Simulation summary

- GeSi3O8 (Cmmm), +1.6% biaxial strain in the (001) plane: GGA-PBE calculated minimum direct band gap 3.720 eV
- rock-salt MgS (Fm-3m): PBEsol0 calculated minimum direct band gap 5.415 eV
- InGaSeTe (R3m), -3% biaxial strain in the (0001) plane: B3LYP (remark: doubtful: the step to a band edge, which was taken from another method's bands, may not hold here) calculated minimum direct band gap 0.954 eV
- monoclinic Sb₂As₂Se₃Te₃ (Pm, No. 6), uniaxial strain ∥ [100]: -1.2%: DFT-LDA (remark: doubtful: the gap is so narrow that the bands may be crossed or inverted) calculated minimum direct band gap 0.287 eV
- Tl2LiBiCl6 (P4/mmm), on the lattice of Cs2LiBiCl6: HSE06@PBE calculated minimum direct band gap 2.296 eV
- tetragonal PbTiO3 (P4mm), +1.6% biaxial strain in the (110) plane, other dimensions held: GW (G₀W₀@PBE) calculated minimum direct band gap 4.031 eV
- WSSe, two-dimensional (2D) nanosheet, +2% uniaxial strain along the shortest lattice vector: GGA-PBEsol calculated minimum direct band gap 1.700 eV
- TiSi5N8 (I-4), at 3 GPa: HSE06 hybrid DFT calculated minimum direct band gap 4.298 eV
- monoclinic ScLuF₆ (P2/m, No. 10), constrained to the YLuF₆ lattice: PBE0 calculated minimum direct band gap 8.355 eV
- rhombohedral SrCaPt₃O₈ (R3m, No. 160): GGA-PBEsol calculated minimum direct band gap 0.944 eV
- wurtzite AlSb, +2% equibiaxial strain in (10-10): HSE06@PBE calculated minimum direct band gap 1.434 eV; vs expt.: unstrained AlSb (zincblende, F-43m): smallest direct gap 2.22 eV
- cubic ordered Sc₀.₇₅In₀.₂₅N (Pm-3m, No. 221), -1.6% equibiaxial strain in (001): mBJ calculated minimum direct band gap 1.683 eV
- monoclinic HfZr₂TiO₈ (P2/m, No. 10), +2% equibiaxial strain in (001): PBE0 calculated minimum direct band gap 4.746 eV
- rhombohedral Al₃V₃N₈ (R-3m, No. 166), -4.5% equibiaxial strain in (0001): HSE06 hybrid DFT (remark: doubtful: the step to a band edge, which was taken from another method's bands, may not hold here) calculated minimum direct band gap 1.056 eV
- rhombohedral Cu₂TaNbO₆ (R3, No. 146): GW (G₀W₀@PBE) calculated minimum direct band gap 1.036 eV
- GaS, two-dimensional (2D) nanosheet: HSE06@PBE calculated minimum direct band gap 3.628 eV
- scheelite SrWO₄ (I4₁/a, No. 88), pressurized to 10 GPa: GW (G₀W₀@PBEsol) calculated minimum direct band gap 6.591 eV
- tetragonal ordered Na₀.₄Li₀.₆F (I4/mmm, No. 139), +3% biaxial strain in (001), no Poisson relaxation: GGA-PBEsol calculated minimum direct band gap 6.494 eV
- Mg2SnBr6, sheet, -3% biaxial strain in its plane: HSE06@PBE calculated minimum direct band gap 3.987 eV
- 2H-SnS₂, -2.4% equibiaxial strain in (0001): GGA-PBEsol calculated minimum direct band gap 1.782 eV; vs expt.: unstrained SnS2 (P-3m1): smallest direct gap 2.88 eV (optical measurement)
- cubic ordered NaBr₀.₇₅Cl₀.₂₅ (Pm-3m, No. 221), +2% equibiaxial strain in (001): GGA-PBEsol calculated minimum direct band gap 4.172 eV
- rhombohedral Al₄C₃, +4.5% equibiaxial strain in (0001): revPBE calculated minimum direct band gap 1.784 eV
- hexagonal LiBaAs (P-6m2, No. 187), -1.2% equibiaxial strain in (0001): GW (G₀W₀@PBEsol) calculated minimum direct band gap 1.058 eV
- Y2Bi2Se3Te3 (Cm), -4.5% biaxial strain in the (100) plane: PBE0@PBE calculated minimum direct band gap 2.113 eV